Calculated properties

PET-OMAD-S (machine-learned potential) predicts that C4 Ta1 V2 W1 (#25) has a formation energy of -0.38 eV per atom.
DFT-r2SCAN predicts that beta-BaZn₂As₂ has a formation energy of -0.81 eV per atom.
DFT-r2SCAN gives Ca6 O2 Se3 (#12) (biaxial ε∥ = -0.5%, (001) plane) a lowest optical phonon at the zone centre (negative if imaginary) of 76.07 cm⁻¹.
PET-OMAD-S (machine-learned potential) predicts that Au1 Sc1 Se2 (#160) has a formation energy of -0.96 eV per atom.
M06-HF predicts that AlGaN2 (R3m) (-0.8% biaxial strain in the (0001) plane) (remark: doubtful: the k-points may have missed a band edge, or a crossing of bands) has a calculated band gap of 10.20 eV.
DFT-HSE06 gives Cr1 F6 Zn1 (#148) (-2.4% uniaxial deformation along [0001]) a calculated band gap of 3.17 eV.
DD-r2SCANH gives Zn4VPN6 (Cm) a calculated band gap of 2.76 eV.
vdW-DF2 gives Ag5 Sr1 (#191) a calculated band gap of 0.00 eV.
HSE06+BSE gives H6 K1 Lu1 Ru1 (#216) (remark: doubtful) a binding energy of the lowest direct exciton of 0.882 eV, an energy of the lowest bright exciton of 3.287 eV and a refractive index at 589 nm with excitons of 2.396.
DFT-PBEsol predicts that Ba1 Sb2 Sr2 (#164) has a bulk modulus of 29 GPa.
HISS gives R-niobia (#12) (-3% uniaxial deformation along [001]) a calculated smallest direct gap of 5.079 eV, an energy relative to the unstrained cell of 11.43 meV/atom and a uniaxial stress, positive in tension of -9.808 GPa. Experimentally, unstrained Nb2O5 (orthorhombic, Pbam) has a band gap of 3.5 eV.
PET-OMAD-S (machine-learned potential) gives Ru2AlGa (P4/mmm) a bulk modulus of 207 GPa.
SevenNet-l3i5+D3(BJ) (machine-learned potential) gives N1 Nb1 O2 Sr1 (#108) (uniaxially strained by +1% along [110], zero transverse strain) an energy relative to the unstrained cell of 1.072 meV/atom and a uniaxial stress, positive in tension of 2.559 GPa.
DFT-r2SCAN gives CdBe3S3Se (Pmm2) (-3% uniaxial strain along [100]) an energy relative to the unstrained cell of 6.502 meV/atom and a uniaxial stress, positive in tension of -4.060 GPa.
WC predicts that Ag2 Br6 Pd1 (#162) has a bulk modulus of 54 GPa.
HISS predicts that Mo1 Ta1 W4 (#164) has a density of states within about 0.2 eV of the Fermi level of 0.284 states/eV per atom.
WC gives N2 Se1 Ti2 (#164) a density of states within about 0.2 eV of the Fermi level of 0.161 states/eV per atom.
DFT-r2SCAN predicts that FeRhCoSi (F-43m) (+2% uniaxial strain along [001], other dimensions held) has a mean distance to the nearest neighbour of 2.526 Å, a shortest distance from Si to its first shell of neighbours of 2.526 Å and a longest distance from Si to its first shell of neighbours of 2.526 Å.
SevenNet-l3i5+D3(BJ) (machine-learned potential) predicts that Hf2Te2SeS7 (P1) has a volume of 22.7 Å³ per atom.
AM05 predicts that Ag2 Ba4 C1 Co2 N1 (#139) has a formation energy of -0.16 eV per atom.
DFT-r2SCAN predicts that Al2 As2 Ga2 P1 Sb1 (#42) has a volume of 23.6 Å³ per atom.
DFT-r2SCAN predicts that Ac1 N4 P1 Zn2 (#121) (biaxial ε∥ = +0.75%, (100) plane) has an energy relative to the unstrained cell of 0.989 meV/atom and a mean in-plane stress, positive in tension of 1.671 GPa.
PET-OMat-S (machine-learned potential) predicts that ZrAlGe (P-62m) has a lowest optical phonon at the zone centre (negative if imaginary) of 92.87 cm⁻¹.
rVV10 gives Cd2MnI5Cl (Cm) (-3% uniaxial strain along [100]) a magnetic moment of 0.56 μB per atom.
BEEF-vdW gives Al4 As4 Ga1 P1 (#160) a hole mass (harmonic mean over directions) of 0.209 m_e.
r2SCANh predicts that Ca2SSe (R-3m) (+1.5% biaxial strain in the (0001) plane) has a calculated band gap of 3.24 eV.
DFT-PBEsol gives Fe1 Ir1 P2 Sr1 (#119) a bulk modulus of 100 GPa.
DFT-PBEsol predicts that Au1 La1 Mg1 Zn1 (#44) has a volume of 21.7 Å³ per atom.
DFT-r2SCAN gives Co1 Ti2 (#140) a density of 5.815 g/cm³, a mean distance to the nearest neighbour of 2.515 Å, a lattice constant a of 5.841 Å, a lattice constant c of 5.178 Å and a mean distance from the Ti site to its 15 nearest neighbours of 2.939 Å.
DFT-HSE06 predicts that O6 Sn1 Ta2 (#15) has a volume of 13.0 Å³ per atom. Experiment gives O6 Sn1 Ta2 (Cc) a volume of 12.85 Å³/atom (diffraction).
DFT-r2SCAN gives Au3 Pt1 Sr2 (#166) (remark: without LO-TO splitting) a highest zone-center phonon of 164 cm⁻¹.
DFT-HSE06 predicts that Fe5 Li1 (#123) has a density of states within about 0.2 eV of the Fermi level of 0.460 states/eV per atom, a spin polarisation near the Fermi level of -51.06 % and a largest spin moment on one atom of 3.207 μB.